DFT results

PET-OMAD-S (machine-learned potential) gives IrSnPb (#123) (2/2 superlattice) a K_0 of 102 GPa.
PET-OMAD-S+D3(BJ) (machine-learned potential) gives CsBaSb (P63/mmc) a K_0 of 24 GPa.
MACE-MPA-0 (machine-learned potential) predicts that Co2ZrGe2 (I4/mmm) has a K_0 of 177 GPa.
PET-OMat-S (machine-learned potential) predicts that Mo4IrRhCo2 (#129) (2/2 superlattice) has a K_0 of 255 GPa.
MACE-MPA-0 (machine-learned potential) predicts that Pd4Au (#71) has a K_0 of 143 GPa.
PET-OMat-S (machine-learned potential) predicts that Cd5Y (Cmmm) has a K_0 of 50 GPa.
GGA-PBEsol gives ordered AlSb0.5As0.5 (#164) (2/2 superlattice) a K_0 of 76 GPa.
PET-MAD-S 1.6 (machine-learned potential) predicts that VWB4 (#47) (1/1 superlattice) has a K_0 of 252 GPa.
r²SCAN predicts that AlAg (#187) (3/3 superlattice) has a K_0 of 99 GPa.
SevenNet-0 (machine-learned potential) predicts that NbNiPt (#59) (2/2 superlattice) has a K_0 of 221 GPa.
GGA-PBEsol gives K6OSeS (#156) (1/1 superlattice) a K_0 of 21 GPa.
r²SCAN predicts that ordered Sr0.5Ca0.5AgAs (#164) has a K_0 of 58 GPa.
GGA-PBEsol gives MgZnS2 (P3m1) (1 + 1 superlattice) a K_0 of 67 GPa.
PET-MAD-S 1.6 (machine-learned potential) gives TaTiNbMo3 (#13) (2/2 superlattice) a K_0 of 155 GPa.
PET-MAD-S 1.6 (machine-learned potential) gives CaMgSbH (P-6m2) a K_0 of 46 GPa.
MACE-MPA-0 (machine-learned potential) predicts that CoZnSn (Amm2) has a K_0 of 104 GPa.
PET-OMAD-S (machine-learned potential) gives AlGaTeSSe (#9) (1/1 superlattice) a K_0 of 23 GPa.
GGA-PBEsol predicts that AlB2-type MgB2 (P6/mmm) has a K_0 of 153 GPa. Experiment gives MgB2 (P6/mmm) a bulk modulus of 142.5 GPa (ceramic, resonant ultrasound spectroscopy).
PET-OMat-S (machine-learned potential) predicts that Ba2PtAu (R3m) has a K_0 of 14 GPa.
PET-OMat-S (machine-learned potential) predicts that ordered TaAs0.5P0.5 (#25) (2/2 superlattice) has a K_0 of 190 GPa.
SevenNet-0+D3(BJ) (machine-learned potential) gives ordered Hf0.25Ti0.25Zr0.5S0.5Se1.5 (#6) (1/1 superlattice) a K_0 of 32 GPa.
GGA-PBEsol predicts that ordered Mo0.5W0.5 (#123) (3/3 superlattice) has a K_0 of 303 GPa.
EAM (force field) gives MoPd2 (I4/mmm) a K_0 of 138 GPa.
PET-OMat-S (machine-learned potential) gives MoPdCoNiGe2 (#99) (1/1 superlattice) a K_0 of 176 GPa.